* Nb5Hf (C2/m): HSE12s+SOC volume per atom 18.6 Å³ per atom
* Ta3Mo5 (Amm2): PBEsol θ_D^el 369.9 K
* Al2In5As7 (R3m): r2SCAN directionally averaged hole effective mass (harmonic mean) 0.110 m_0
* cubic cesium silver bismuth chloride: PBEsol c44 8.08 GPa, Hill-averaged Poisson ratio 0.350, isotropic aggregate V_P 3.169 km/s, speed of sound (shear waves, polycrystal) 1.523 km/s, θ_D^el 163.3 K [lab value: C44 8.55 GPa (single crystal, 293 K, Brillouin light scattering)]